Simulation summary

Crystal & Space group & Method & Volume [Å³ per atom] & observed \\
\hline
K4CrO4 & P-1, triclinic & r2SCAN & 18.3 & - \\
Y2Hf2O5Se2 & I4/mmm, tetragonal & r2SCAN+rVV10 & 17.1 & - \\
Hf4Rh5Ir & Cmmm & r2SCAN & 16.6 & - \\
SrPrInO4 & P212121, orthorhombic & HSE06 & 15.4 & - \\
ZnAlAsS & R3m & r2SCAN+rVV10 & 21.0 & - \\
GdCo4Sn6 & I-42m & r2SCAN & 18.9 & - \\
pyrochlore Gd2Mn2O7 & - & r2SCAN & 11.3 & - \\
Ni5Sn & C2/m, monoclinic & r2SCAN & 11.9 & - \\
Sc16HfCo24Ir7 & C2/m, monoclinic & r2SCAN & 14.5 & - \\
Pd9ZnSb2 & P4/mmm, tetragonal & PBEsol & 15.3 & - \\
Mg8Hg7ZnO16 & C2/m & B3LYP & 13.7 & - \\
Ba4Ge2O & P21/m & r2SCAN+rVV10 & 33.8 & - \\
CsCl-type ScCo & - & r2SCAN & 15.4 & volume 15.55 Å³/atom (diffraction) \\
wurtzite AlN & P63mc & r2SCAN & 10.4 & volume 10.43 Å³/atom (diffraction) \\
Bi2NiO6 & P321 & r2SCAN+rVV10 & 12.5 & - \\
La2YAs2 & R-3m & r2SCAN & 31.0 & - \\
Ti4NiSi4 & Pnma, orthorhombic & r2SCAN & 14.3 & - \\
BaSrAg & Pbca, orthorhombic & r2SCAN & 42.8 & - \\
YCo2GeC & Cmcm & r2SCAN & 13.5 & - \\
Li2O & Fm-3m & r2SCAN+rVV10 & 7.9 & volume 8.18 Å³/atom (diffraction) \\
Sr2F5 & R-3m, rhombohedral & r2SCAN+rVV10 & 14.8 & - \\
Ru4ZnP2 & P4/mmm & r2SCAN & 13.2 & - \\
La2O(CN2)2 & C2/c & r2SCAN & 13.9 & volume 13.86 Å³/atom (diffraction) \\
ScVGe & I4/mmm, tetragonal & r2SCAN & 17.7 & - \\